Calculated properties

orthorhombic CdZnS2 (#31) / DFT (PBEsol) / calculated smallest direct gap 1.423 eV
gamma-CsPbI3 (#62), (001) surface, 8.8-Å-thick slab / hybrid DFT (HSE06) / calculated smallest direct gap 3.506 eV
CdZn2Se3 (P31m) / hybrid DFT (HSE06) / calculated smallest direct gap 1.942 eV
orthorhombic KPbF2Br (#63) / hybrid DFT (HSE06) / calculated smallest direct gap 5.262 eV
α-Na2UO4, (100) surface, 5.7-Å-thick slab / hybrid DFT (HSE06) / calculated smallest direct gap 4.048 eV
tetragonal SrGeN2 (#122) / vdW-DF-cx / calculated smallest direct gap 2.800 eV
BaMgAsF, (100) film, slab thickness of about 11 Å, surface indexed in the ordered cell / HISS / calculated smallest direct gap 2.174 eV
wolframite InNbO4, (010) surface, 5.8-Å-thick slab / DFT (r2SCAN) / calculated smallest direct gap 3.683 eV
cubic Zr3Al2O (#213), (001) surface, 5.5-Å-thick slab / r2SCAN+rVV10 (remark: doubtful: the gap is so narrow that the bands may be crossed or inverted) / calculated smallest direct gap 0.108 eV
BaCdBiF, (100) film, roughly 9 angstroms thick, using the ordered phase's crystallographic axes, outermost bismuth atoms replaced by arsenic / HISS / calculated smallest direct gap 1.170 eV
tetragonal Sr2OPo (#129), (100) surface, 9.6-Å-thick slab / DFT (PBEsol) / calculated smallest direct gap 1.359 eV
BeP2 (C2/c), (001) surface, 11.2 Å film / hybrid DFT (HSE06) / calculated smallest direct gap 1.503 eV
tetragonal AgCuHgSiS4 (#82), (100) surface, 5.5-Å-thick slab / hybrid DFT (HSE06) / calculated smallest direct gap 2.220 eV
rhombohedral AlNbC2 (#166), (11-20) surface, 6.2-Å-thick slab / hybrid DFT (HSE06) / calculated smallest direct gap 0.837 eV
orthorhombic Mg3Sn5O8 (#35), sheet, 1L / HSE06+D3 / calculated smallest direct gap 2.884 eV
LaAg3Sb2 (P-3m1) / HISS / calculated smallest direct gap 0.895 eV
monoclinic RbInP (#12), (010) surface, 10.4-Å-thick slab / WC / calculated smallest direct gap 0.683 eV
monoclinic Cu2HfSe2Te (#12), (110) surface, 11.5-Å-thick slab / DFT (r2SCAN) / calculated smallest direct gap 1.124 eV
rhombohedral In3Ga2P4Sb (#160), (11-20) surface, 6.2-Å-thick slab / hybrid DFT (HSE06) / calculated smallest direct gap 1.036 eV
SrNiF6 (R-3m), (11-20) surface, 7.1 Å film / hybrid DFT (HSE06) / calculated smallest direct gap 4.232 eV
alpha-HGaO2 / hybrid DFT (HSE06) / calculated smallest direct gap 5.471 eV; vs experiment: HGaO2 (Pnma): band gap = 4.9 eV (nanostructure, UV-vis absorption)
orthorhombic InGaPSb (#25), (100) surface, 18.9-Å-thick slab / hybrid DFT (HSE06) / calculated smallest direct gap 0.998 eV
wurtzite-derived Mg2SbN3 (#36), (110) surface, 10.2-Å-thick slab / HISS+SOC / calculated smallest direct gap 2.993 eV
In2Al3PAs4 (Cm), (010) surface, 6.1 Å film / DFT (PBEsol) / calculated smallest direct gap 0.626 eV